SiH3I (P21/c): theory against experiment

### Volume
| source | value | notes |
|---|---|---|
| r²SCAN+rVV10 | 18.97 Å³/atom | calculated |
| r²SCAN+D4 | 19.64 Å³/atom | calculated |
| r²SCAN+D3 | 19.27 Å³/atom | calculated |
| lab | 19.59 Å³/atom | diffraction |